Computed values

With optB86b-vdW, we obtain for Cu2MgSiS4 (space group Pmn21) a mean atomic volume of 18.8 Å3/atom. In experiments on it, the volume is 18.83 Å³/atom (293 K, diffraction). With SCAN, we obtain for RhSn<sub>2</sub> (space group I4/mcm, tetragonal) a formation enthalpy of -0.36 eV atom⁻¹. Calculations on In<sub>2</sub>BP<sub>3</sub>O<sub>12</sub> (space group P6<sub>3</sub>/m, hexagonal) with revPBE yield a mean atomic volume of 13.5 Å3/atom. When it is measured, the volume is 12.42 Å³/atom (293 K, diffraction). With DFT (r2SCAN), we obtain for CuAu-I-type platinum manganese a mean atomic volume of 15.1 Å3/atom. When it is measured, the volume is 14.66 Å³/atom (diffraction). With HSE06+D3, we obtain for cubic barium zirconate (remark: without LO-TO splitting) a highest phonon wavenumber at q = 0 (without LO–TO splitting) of 526 cm-1. Experiment gives it a highest zone-centre phonon of 516 cm⁻¹ (cubic perovskite, single crystal, infrared reflectivity with Kramers-Kronig analysis). Calculations on langasite-type CTGS with r2SCAN+rVV10 yield a C<sub>33</sub> of 236 GPa, a C<sub>44</sub> of 37.6 GPa and a C<sub>66</sub> of 41.5 GPa. When Ca3Ga3TaSi2O14 (P321) is measured, the C33 is 225.1 GPa (impedance and pulse-echo), the C44 is 41.7 GPa (296 K, at constant electric field) and the C66 is 40.6 GPa (impedance and pulse-echo). Calculations on titanium(III) oxychloride (TiOCl) (space group Pmmn, orthorhombic) with SCAN (remark: in its own antiferromagnetic order) yield a magnetization M of 0.00 μB/atom. Calculations on α-LiAlSi<sub>2</sub>O<sub>6</sub> with HSE06+D3 yield a mean atomic volume of 9.5 Å3/atom. In experiments on it, the volume is 9.71 Å³/atom (293 K, diffraction). With BLYP, we obtain for yttrium gallium garnet (Y<sub>3</sub>Ga<sub>5</sub>O<sub>12</sub>) (space group Ia-3d, cubic) a formation enthalpy of -2.60 eV atom⁻¹. With revTPSS, we obtain for monoclinic TaNi<sub>3</sub> a mean atomic volume of 11.8 Å3/atom. In experiments on TaNi3 (Pmmn), the volume is 12.34 Å³/atom (diffraction). With DFT (r2SCAN), we obtain for hexagonal tantalum diboride an isotropic shear modulus of 205 GPa, an aggregate Young's modulus of 506 GPa, an isotropic Poisson's ratio of 0.235, a C<sub>11</sub> of 622 GPa, a C<sub>12</sub> of 148 GPa and a C<sub>13</sub> of 220 GPa. Experimentally, it has a shear modulus of 228 GPa (powder) and a Young's modulus of 551 GPa (powder). With HSE06 with spin-orbit coupling, we obtain for KSb (space group P21/c) (on the r2SCAN+rVV10 structure) a calculated E<sub>gap</sub> of 1.18 eV. As measured, it has a band gap of 0.9 eV. Calculations on La4Ni3O10 (space group Cmce) with DFT (r2SCAN) yield a unit cell dimension a of 5.407 Å, a cell parameter along the b axis of 27.871 Å and a c-axis length of 5.498 Å. Measurements on it find a = 5.413, b = 27.96, c = 5.462 Å (diffraction, on the paper's own axes). With hybrid DFT (HSE06), we obtain for YGa<sub>2</sub> (space group P6/mmm, hexagonal) a unit cell dimension a of 4.193 Å and a c-axis length of 4.135 Å. When YGa2 (P6/mmm) is measured, a = 4.197, c = 4.094 Å (polycrystal, powder X-ray diffraction). Calculations on dolomite calcium magnesium carbonate with LAK yield a unit cell dimension a of 4.812 Å and a c-axis length of 15.955 Å. As measured, it has a = 4.808, c = 16.01 Å (dolomite). Calculations on manganese(II) bromide (MnBr<sub>2</sub>) (space group P-3m1, trigonal) with BEEF-vdW yield a formation enthalpy of -0.95 eV atom⁻¹. Experimentally, MnBr2 (P-3m1) has a formation enthalpy of -92 kcal/mol (298 K, from Mn(s) and liquid Br2, evaluated from literature data). With MS2, we obtain for gamma′-trinickel aluminide (space group Pm-3m, cubic) an isotropic shear modulus of 108 GPa, an aggregate Young's modulus of 276 GPa, an isotropic Poisson's ratio of 0.274, a C<sub>11</sub> of 286 GPa, a C<sub>12</sub> of 163 GPa and a C<sub>13</sub> of 163 GPa. Measurements on it find a shear modulus of 77.8 GPa (L1_2), a Young's modulus of 203.1 GPa (cubic L12, ceramic, 300 K), a Poisson's ratio of 0.305 (polycrystal, 298 K), a C11 of 227 GPa (γ') and a C12 of 147.9 GPa (single crystal, 300 K). Calculations on pyrite FeS2 (space group Pa-3) (on the r2SCAN structure) with r2SCAN0 yield a calculated E<sub>gap</sub> of 3.26 eV. With r2SCANh, we obtain for Ba<sub>3</sub>P<sub>3</sub>O<sub>10</sub>Cl (space group Pca2<sub>1</sub>, orthorhombic) a calculated direct band gap of 6.89 eV. Calculations on cubic thallium(III) oxide with DFT (r2SCAN) yield a formation enthalpy of -0.78 eV atom⁻¹. As measured, it has a formation enthalpy of -0.818 eV/atom (298.15 K). With HSEsol, we obtain for Sc2Co (space group I4/mcm) a unit cell dimension a of 6.312 Å and a c-axis length of 5.692 Å. In the lab, Sc2Co (I4/mcm) shows a = 6.375, c = 5.616 Å (CuAl2 type). With DFT (r2SCAN), we obtain for CsInCl<sub>3</sub> (space group I4/m, tetragonal) a mean atomic volume of 32.4 Å3/atom. With DFT (PBEsol), we obtain for BaAl4Se7 (space group Pc) a formation enthalpy of -1.07 eV atom⁻¹. With BEEF-vdW, we obtain for Na<sub>3</sub>Sn<sub>2</sub>ClF<sub>6</sub> (space group R-3c, rhombohedral) a unit cell dimension a of 5.884 Å and a c-axis length of 45.359 Å. Experimentally, it has a = 5.741, c = 43.503 Å (296 K, X-ray diffraction). Calculations on FeGe2 (space group I4/mcm) with optB88-vdW yield a mean atomic volume of 14.4 Å3/atom. Calculations on CdSiP2 (space group I-42d) with DFT (PBE) yield a formation enthalpy of -0.23 eV atom⁻¹. When CdSiP2 (I-42d) is measured, the formation enthalpy is -108.8 kJ/mol. Calculations on PbB4O7 (space group Pmn21) with r2SCANh yield a unit cell dimension a of 10.835 Å, a cell parameter along the b axis of 4.449 Å and a c-axis length of 4.238 Å. In the lab, it shows a = 10.86, b = 4.463, c = 4.251 Å (293 K, diffraction, on the paper's own axes). With B3LYP, we obtain for rock-salt magnesium sulfide (space group Fm-3m, cubic) an ω<sub>max</sub>(Γ) with LO-TO splitting of 396 cm-1 and a LO phonon frequency at Γ of 396 cm-1. In experiments on it, the zone-centre LO phonon is 430 cm⁻¹ (NaCl type). Calculations on rock-salt EuSe (space group Fm-3m) with PBE0 yield an ω<sub>max</sub>(Γ) with LO-TO splitting of 176 cm-1 and a LO phonon frequency at Γ of 176 cm-1. Experiment gives it a zone-centre LO phonon of 189 cm⁻¹ (cubic, 2 K, IR measurement). With optB86b-vdW, we obtain for rhenium monosilicide (ReSi) (space group P2<sub>1</sub>3, cubic) a unit cell dimension a of 4.787 Å. In experiments on it, a = 4.775 Å (powder). With vdW-DF-cx, we obtain for RuIn<sub>3</sub> (space group P4<sub>2</sub>/mnm, tetragonal) a formation enthalpy of -0.12 eV atom⁻¹. With revPBE+D3, we obtain for paraguanajuatite (bismuth selenide) a K<sub>0</sub> of 44 GPa. Experimentally, Bi2Se3 (R-3m) has a bulk modulus of 32.9 GPa (powder, equation-of-state fit).